Calculated properties

[HSE06@PBE] cubic K₂ReBr₆, -2% biaxial strain in the (111) plane (remark: not the ground state): calculated VBM–CBM gap = 2.50 eV
[r2SCAN+SOC] ordered Zr₀.₂₅Ti₀.₇₅N in Cmmm: density of states N(E) averaged over approximately EF ± 0.2 eV = 0.427 states/eV per atom
[EAM (force field)] PtAl₇ in Cmmm: compression modulus = 86 GPa
[HSE06@PBE] tetragonal Ru₂Si₃ in P4̄c2, +0.75% biaxial strain in the (001) plane: calculated minimum direct band gap = 0.742 eV [expt.: unstrained Ru2Si3 (high-temperature, P-4c2): band gap = 0.44 eV (thermal gap)]
[DFT (PBE)] Ca₂BiTaO₆ in I4/m: volume = 14.5 Å³/atom
[DFT (PBEsol)] GdPt₃ in Pm3̄m: total magnetic moment per atom = 1.76 μB per atom
[GLLB-SC] GeF₂ in Pnma: reciprocal of the direction-averaged inverse hole effective mass = 3.120 m₀
[MACE-MPA-0 (machine-learned potential)] 4H-Au: volume = 18.1 Å³/atom [expt.: Au (Fm-3m): volume = 16.96 Å³/atom (diffraction)]